First-principles data

Formula & Space group & System & Theory & Remark & Result & experiment \\
\hline
SnGeSeTe & #160 & strained +2.25% in shear between [0001] and [1$\bar{1}$00] & HSE06@PBE & - & theoretical lowest direct bandgap 0.576 eV & - \\
SnGeSiN4 & Pm & +1.5% biaxial strain in the (100) plane & PBE & - & average electron effective mass 0.25 m_e & - \\
Ge$_{3}$SSe$_{2}$ & #164 & - & PBEsol & without LO-TO splitting & highest optical phonon frequency at Γ 227 cm^-1 & - \\
HgSeWO$_{6}$ & #113 & - & LDA & - & theoretical lowest direct bandgap 2.316 eV & - \\
vacancy-ordered double perovskite Rb2SnBr6 & Fm-3m & on the lattice of K2SnBr6 & PBEsol & - & bulk modulus K 16 GPa & unstrained Rb2SnBr6 (Fm-3m): bulk modulus = 13.3 GPa (Brillouin scattering / ultrasonics) \\
silver bromide & #216 & (001) in-plane biaxial strain of +0.5% & SevenNet-0 (machine-learned potential) & - & volume per atom 31.5 Å3/atom & unstrained AgBr (Fm-3m): volume = 24.07 Å³/atom (diffraction) \\
Ga$_{2}$AlSb$_{3}$ & #44 & P = 1.5 GPa & PBE & - & lowest zone-centre optic mode frequency (negative when imaginary) 51.23 cm^-1 & - \\
Ge$_{4}$S$_{7}$Se & #160 & - & PET-OMAD-S (machine-learned potential) & - & bulk modulus K 56 GPa & - \\
VSnS4 & Cmmm & - & PBE & - & net spin moment 0.18 Bohr magnetons per atom & - \\
cubic zinc-blende aluminum nitride & - & lattice parameters set to GaN values & r2SCAN+D3(BJ) & - & average electron effective mass 0.38 m_e & - \\
alpha-quartz silica & - & (0001) in-plane biaxial strain of +1% & non-SCC DFTB (tight binding) & without LO-TO splitting & highest optical phonon frequency at Γ 1183 cm^-1 & unstrained SiO2 (P3221): highest zone-centre phonon = 1157 cm⁻¹ (1.5 K, infrared reflectivity fit) \\
NaNbS2 & P63/mmc & -3.6% biaxial strain in the (10-10) plane & PBE & - & volume per atom 17.1 Å3/atom & unstrained NaNbS2 (P63/mmc): volume = 17.81 Å³/atom (diffraction) \\
TaNbO5 & I4mm & at 4 GPa & PET-OMat-S (machine-learned potential) & - & volume per atom 18.9 Å3/atom & - \\
V$_{3}$Mn$_{3}$Sn$_{2}$ & #38 & (001) in-plane biaxial strain of +0.8% & PBEsol & - & volume per atom 14.3 Å3/atom & - \\
Si3C2Ge & P3m1 & - & GFN1-xTB (tight binding) & doubtful: it relaxed to a cell whose proportions differ from the given one's by over 8% & volume per atom 14.5 Å3/atom & - \\
LuS$_{2}$ & #129 & - & PET-OMat-S (machine-learned potential) & - & volume per atom 18.7 Å3/atom & - \\